{"formula": "jalpaite (Ag3CuS2)", "measured": "a = 8.671, c = 11.757 Å (jalpaite, 298 K)", "xc": "DFT (PBE)", "a-axis lattice constant [angstrom]": 8.905, "cell parameter along the c axis [angstrom]": 11.651}
{"formula": "hcp Tl", "measured": "shear modulus = 2.8 GPa (hexagonal), Young's modulus = 8.1 GPa (hexagonal), Poisson's ratio = 0.454 (hcp), C11 = 40.8 GPa (hexagonal, single crystal, 298 K, adiabatic), C12 = 35.4 GPa (single crystal, 300 K), C13 = 29.9 GPa (α-Tl, hcp)", "xc": "B3LYP", "aggregate shear modulus [GPa]": 5.48, "polycrystalline Young's modulus E [GPa]": 15.2, "aggregate Poisson's ratio": 0.390, "elastic stiffness coefficient c11 [GPa]": 27.7, "elastic stiffness coefficient c12 [GPa]": 20.3, "elastic stiffness coefficient c13 [GPa]": 17.5}
{"formula": "CaCl2-type CaBr2", "measured": "a = 6.584, b = 6.871, c = 4.342 Å (diffraction, on the paper's own axes)", "xc": "DFT (PBE)", "a-axis lattice constant [angstrom]": 6.716, "b-axis length [angstrom]": 6.964, "cell parameter along the c axis [angstrom]": 4.386}
{"formula": "rutile MnF2", "sg": "P42/mnm", "measured": "volume = 13.11 Å³/atom (diffraction)", "xc": "r2SCAN+U, at 300 K with vibrations", "volume per atom [Å3/atom]": 13.3}
{"formula": "Sn2Ta2O7", "sg": "No. 227", "measured": "a = 10.57 Å (sukulaite)", "xc": "DFT (PBE)", "a-axis lattice constant [angstrom]": 10.722}
{"formula": "NaNO2", "sg": "Imm2", "measured": "bulk modulus = 21.9 GPa (single crystal, diamond-anvil single-crystal XRD)", "xc": "AM05", "bulk modulus [GPa]": 22}
{"formula": "cubic BaZrO3", "measured": "electronic permittivity = 4", "xc": "revPBE+D3", "ion-clamped dielectric constant": 4.85}
{"formula": "NbS2Cl2", "sg": "No. 12", "measured": "a = 6.278, b = 11.091, c = 6.693 Å (crystal structure determination, on the paper's own axes)", "xc": "HSE06 hybrid DFT", "remark": "it relaxed far from the starting structure", "a-axis lattice constant [angstrom]": 6.322, "b-axis length [angstrom]": 11.076, "cell parameter along the c axis [angstrom]": 8.117, "lattice angle β [degrees]": 112.72}
{"formula": "CaB3O3(OH)5·4H2O", "sg": "P21/c", "xc": "HSEsol", "a-axis lattice constant [angstrom]": 8.248, "b-axis length [angstrom]": 11.937, "cell parameter along the c axis [angstrom]": 10.472, "lattice angle β [degrees]": 114.33}
{"formula": "orthorhombic PdS2", "sg": "Pbca", "measured": "a = 5.46, b = 5.541, c = 7.531 Å (powder, on the paper's own axes)", "xc": "rev-vdW-DF2", "a-axis lattice constant [angstrom]": 5.504, "b-axis length [angstrom]": 5.586, "cell parameter along the c axis [angstrom]": 7.486}
{"formula": "tetragonal BiOBr", "sg": "P4/nmm", "case": "on the r2SCAN+rVV10 structure", "measured": "band gap = 2.83 eV (powder, diffuse reflectance)", "xc": "HISS", "calculated bandgap energy [eV]": 3.48}
{"formula": "C15 YbAl2", "xc": "vdW-DF2", "ΔEf [eV per atom]": -0.41}
{"formula": "CaBi2", "sg": "No. 63", "measured": "volume = 30.82 Å³/atom (diffraction)", "xc": "MS2", "volume per atom [Å3/atom]": 30.2}
{"formula": "CdI2-type GeI2", "case": "r2SCAN+rVV10 optimized structure", "measured": "band gap = 2.59 eV (optical measurement)", "xc": "HISS", "calculated bandgap energy [eV]": 2.86}
{"formula": "Fe2As", "sg": "No. 129", "xc": "PBE+U", "magnetization M [μB per atom]": 0.10}
{"formula": "franklinite (ZnFe2O4)", "measured": "shear modulus = 62.5 GPa (single crystal, Hill average of ultrasonic elastic constants of Watanabe et al.), C11 = 233.8 GPa (single crystal, 0 K, ultrasound velocity), C12 = 148.4 GPa (ultrasonic phase comparison)", "xc": "BEEF-vdW", "aggregate shear modulus [GPa]": 60.1, "polycrystalline Young's modulus E [GPa]": 159, "aggregate Poisson's ratio": 0.322, "elastic stiffness coefficient c11 [GPa]": 203, "elastic stiffness coefficient c12 [GPa]": 122, "elastic stiffness coefficient c13 [GPa]": 122}